{"formula": "WMoS2Se2", "sg": "P3m1", "xc": "GFN1-xTB (tight binding)", "remark": "doubtful: it relaxed to a cell whose proportions differ from the given one's by over 8%", "volume [Å³ per atom]": 18}
{"formula": "Mn6MgInC2", "sg": "Fm-3m", "case": "spins alternating (111) planes", "xc": "MS2", "remark": "doubtful: the cell isn't fully relaxed", "volume [Å³ per atom]": 12}
{"formula": "ordered HgSe0.8Te0.2", "sg": "I-4m2", "xc": "Stillinger-Weber (force field)", "volume [Å³ per atom]": 29}
{"formula": "TaReS2Te2", "sg": "P-6m2", "xc": "PBE+D3(BJ)", "volume [Å³ per atom]": 21}
{"formula": "ordered Hf0.2Ti0.8N", "sg": "Immm", "case": "under an applied pressure of 12 GPa", "xc": "SevenNet-l3i5 (machine-learned potential)", "volume [Å³ per atom]": 10}
{"formula": "In2B4NSb5", "sg": "P3m1", "xc": "PET-OMAD-S (machine-learned potential)", "volume [Å³ per atom]": 20}
{"formula": "tetragonal BaTiO3", "case": "-1.5% axial strain in the [001] direction", "xc": "SevenNet-0 (machine-learned potential)", "volume [Å³ per atom]": 13, "experiment": "unstrained BaTiO3 (P4mm): volume = 12.85 Å³/atom (diffraction)"}
{"formula": "Mg3S2Se", "sg": "P3m1", "xc": "GGA-PBEsol", "volume [Å³ per atom]": 24}
{"formula": "PbTa4C4Sn", "sg": "P3m1", "xc": "GGA-PBEsol", "volume [Å³ per atom]": 16}
{"formula": "In7PAs6", "sg": "R3", "case": "+3% biaxial strain parallel to (11-20)", "xc": "GFN1-xTB (tight binding)", "volume [Å³ per atom]": 29}
{"formula": "WRe", "sg": "Cmmm", "case": "-2% biaxial strain parallel to (100)", "xc": "GGA-PBEsol", "volume [Å³ per atom]": 15}
{"formula": "NbMoReWS8", "sg": "Pmm2", "case": "-2% biaxial strain parallel to (010)", "xc": "PBE+D3(BJ)", "volume [Å³ per atom]": 17}
{"formula": "Hg4S3Te", "sg": "I-42m", "case": "+1.2% biaxial strain in the (001) plane", "xc": "GGA-PBE", "volume [Å³ per atom]": 30}
{"formula": "CsKNiF6", "sg": "F-43m", "xc": "DFT-LDA", "volume [Å³ per atom]": 16}
{"formula": "Ag2Au2TeSe", "sg": "Amm2", "xc": "PW91", "remark": "doubtful: it relaxed to a cell whose proportions differ from the given one's by over 8%", "volume [Å³ per atom]": 25}
{"formula": "Cd3HgZn2S6", "sg": "Cm", "case": "+1.2% axial strain in the [100] direction", "xc": "r²SCAN", "volume [Å³ per atom]": 24}
{"formula": "hexagonal close-packed Tc", "case": "+1.2% axial strain in the [1-100] direction", "xc": "GGA-PBE", "volume [Å³ per atom]": 15, "experiment": "unstrained Tc (P63/mmc): volume = 14.30 Å³/atom (diffraction)"}
{"formula": "GaIn2BN4", "sg": "Cm", "case": "under an applied pressure of 2 GPa", "xc": "GGA-PBE", "volume [Å³ per atom]": 12}
{"formula": "TiCrC2", "sg": "P4/mmm", "xc": "SevenNet-0 (machine-learned potential)", "volume [Å³ per atom]": 9}
{"formula": "ordered Ru3Ge0.5Si0.5", "sg": "R-3m", "xc": "DFT-LDA", "volume [Å³ per atom]": 13}
{"formula": "KCl", "xc": "r2SCAN+D4", "volume [Å³ per atom]": 31, "experiment": "volume = 31.15 Å³/atom (diffraction)"}
{"formula": "InGaNAs", "sg": "R3m", "xc": "PET-OMat-S (machine-learned potential)", "volume [Å³ per atom]": 20}
{"formula": "CaGa2", "sg": "P63/mmc", "xc": "DFT-LDA", "volume [Å³ per atom]": 20}
{"formula": "ScF3", "sg": "R-3c", "xc": "r²SCAN", "remark": "doubtful", "volume [Å³ per atom]": 16, "experiment": "ScF3 (Pm-3m): volume = 16.15 Å³/atom (300 K, diffraction)"}